tetragonal Ca16HfGe15N32 (I-4)
functional: r2SCANh
atomic volume: 13 Å^3/atom

tetragonal Ca2MnGe2O7 (P-421m)
functional: HSE
atomic volume: 14 Å^3/atom

NbO (Fm-3m)
functional: r²SCAN
atomic volume: 11 Å^3/atom
experimental value: NbO (Pm-3m): volume = 12.44 Å³/atom (diffraction)

orthorhombic ZrMnIr (Imma)
functional: r²SCAN
atomic volume: 16 Å^3/atom

Ti6HgTl (Pm-3)
functional: r²SCAN
atomic volume: 18 Å^3/atom

tetragonal Nd5CSe4 (I4/m)
functional: r2SCAN+rVV10
atomic volume: 25 Å^3/atom

triclinic PbC2O4 (P-1)
functional: r2SCAN+rVV10
atomic volume: 13 Å^3/atom

cubic Ba3SrO4 (Pm-3m)
functional: r2SCAN0
atomic volume: 20 Å^3/atom

cubic Ta3In (Pm-3n)
functional: GGA-PBEsol
atomic volume: 18 Å^3/atom

tetragonal BaEuZr2O6 (P4/mmm)
functional: HSE
atomic volume: 14 Å^3/atom

orthorhombic Mn3FeGe2 (Amm2), non-spin-polarized
functional: r2SCAN+rVV10
atomic volume: 12 Å^3/atom

tetragonal Ba3Ru2O7 (I4/mmm)
functional: r²SCAN
atomic volume: 14 Å^3/atom

orthorhombic Ni3Si2 (Cmcm)
functional: r²SCAN
atomic volume: 11 Å^3/atom

tetragonal TiMnPt2 (P4/mmm)
functional: r²SCAN
atomic volume: 15 Å^3/atom

orthorhombic BiInTe (Pnma)
functional: r²SCAN
atomic volume: 36 Å^3/atom

orthorhombic VAs (Cmcm)
functional: r²SCAN
atomic volume: 16 Å^3/atom